Formula, Symmetry, System, Method, Remark, Result, experiment
SnTi2Pb3O9, "Cm, monoclinic", "[001] axis strained by -3%, remaining dimensions unchanged", WC, -, computed bandgap energy 2.1 eV, -
ZnCdSeTe, "P3m1, trigonal", -, PBEsol, -, a-axis lattice constant 4.292 Å; c 7.040 Å; D_calc 5.682 g/cm^3; average nearest-neighbor distance 2.540 Å; shortest Cd nearest-neighbour distance 2.640 Å; maximum distance from Cd to its first-shell neighbors 2.805 Å, -
InAl3N4, "I4/mmm, tetragonal", [001] axis strained uniaxially by +2.4%, r2SCAN, doubtful, harmonic mean of the directional hole effective masses 0.459 m0, -
cubic K2TeBr6, -, -, r2SCAN+rVV10, doubtful: it includes the strain energy of another functional's geometry, ΔE_f -1.3 eV/atom, -
TiBaO2S, "Pm, monoclinic", [010] axis strained uniaxially by -1.6%, r2SCAN, -, harmonic mean of the directional hole effective masses 0.711 m0, -
SiO2, I-4m2, +1.5% biaxial strain in the (100) plane, PET-OMat-S+D3(BJ) (machine-learned potential), -, strain energy 3.515 meV per atom; half-trace of the in-plane stress tensor (compression negative) 1.762 GPa, -
Zr3HfN4, "C2/m, monoclinic", -, PET-OMat-S (machine-learned potential), -, bulk elastic modulus 240 GPa, -
CoNi3Si8, Pmmm, +3.6% uniaxial strain along [001], MACE-MPA-0 (machine-learned potential), -, "strain energy 8.518 meV per atom; σ (uniaxial, tension positive) 5.720 GPa", -
Mg2PI, "R3m, rhombohedral", cell parameters taken from Mg2PBr, SevenNet-l3i5+D3(BJ) (machine-learned potential), -, bulk elastic modulus 48 GPa, -
Ti2HfSiO8, "Pmmm, orthorhombic", -, SevenNet-l3i5 (machine-learned potential), -, bulk elastic modulus 227 GPa, -
Ni6PrGe6, "P6/mmm, hexagonal", -, PBE, -, ΔE_f -0.3 eV/atom, -
Ba3HfZr2O9, Cmmm, -, revPBE, -, computed bandgap energy 3.3 eV, -
SnAl2PbO6, "P4/mmm, tetragonal", cell parameters taken from PbTi2SnO6, PBE, -, "near-Fermi-level density of states (DOS, window half-width ≈ 0.2 eV) 0.342 states/eV per atom", -
ilmenite AgSbO3, "R-3, rhombohedral", -, PBE, -, mean atomic volume 14 Å3/atom, "AgSbO3 (Fd-3m): volume 13.44 Å³/atom (298 K, diffraction)"
MgCdCl4, -, "sheet, +2% uniaxial strain in its plane, at right angles to a shortest lattice vector", r2SCAN, -, E_vac − E_VBM 8.2 eV, -
GeSi2, C2/m, -, r2SCAN+rVV10, -, computed bandgap energy 0.6 eV, -
SiSn, "I-4m2, tetragonal", under an applied pressure of 1.5 GPa, PBEsol, -, a-axis lattice constant 5.269 Å; c 2.967 Å; D_calc 5.917 g/cm^3; average nearest-neighbor distance 2.737 Å; shortest Sn nearest-neighbour distance 2.737 Å; maximum distance from Sn to its first-shell neighbors 2.967 Å, -
AlInCu2, P2/m, -, PBE, -, ⟨d⟩ from the In site to its 12 NNs 2.861 Å, -
Al3As2Sb, P3m1, -, LDA, -, polycrystalline transverse sound velocity 3.091 km s⁻¹; θ_D^el 353.1 K, -
HgGa2S4, Aem2, -, PET-MAD-S 1.6+D3(BJ) (machine-learned potential), -, polycrystalline transverse sound velocity 2.149 km s⁻¹; θ_D^el 253.1 K, -
HfSi2CGe2, P3m1, -, PBEsol, -, "near-Fermi-level density of states (DOS, window half-width ≈ 0.2 eV) 0.149 states/eV per atom", -
Al3Ga2, "Immm, orthorhombic", -, PBEsol, -, "near-Fermi-level density of states (DOS, window half-width ≈ 0.2 eV) 0.388 states/eV per atom", -
YMn2Al3, P6/mmm, -, MS2, -, net spin moment 1.0 μB/atom, -
AlB7P8, "P-6m2, hexagonal", under an applied pressure of 6 GPa, PBE+D3(BJ), -, a-axis lattice constant 6.530 Å; c 6.123 Å; D_calc 2.574 g/cm^3; average nearest-neighbor distance 1.864 Å; shortest Al nearest-neighbour distance 2.092 Å; maximum distance from Al to its first-shell neighbors 2.092 Å, -
SnCaO2, "R3m, rhombohedral", -, PBE, without LO-TO splitting, ω_max(Γ) 448 cm^-1, -
AsCl3, "R-3, rhombohedral", under an applied pressure of 1 GPa, optB88-vdW, -, computed smallest valence-to-conduction band gap at the same k-point 3.169 eV, -
chalcopyrite MgSiN2, -, [001] axis strained uniaxially by +0.5%, PBEsol, -, mean atomic volume 11 Å3/atom, -
Mg3CdSnSiO8, R3m, -, PBEsol, doubtful, harmonic mean of the directional hole effective masses 1.711 m0, -
MgSb2, "Amm2, orthorhombic", -, PBEsol, -, ΔE_f -0.1 eV/atom, -
YSc2InN4, Cccm, -, PW91, doubtful: it includes the strain energy of another functional's geometry, ΔE_f -1.6 eV/atom, -
Pb2AlNbO6, P4/mmm, -1% biaxial strain in the (001) plane, MACE-MPA-0 (machine-learned potential), -, mean atomic volume 13 Å3/atom, -
V2N, "I4_1/amd, tetragonal", [110]–[001] shear strain: +1.12%, PBE, -, "near-Fermi-level density of states (DOS, window half-width ≈ 0.2 eV) 0.884 states/eV per atom", -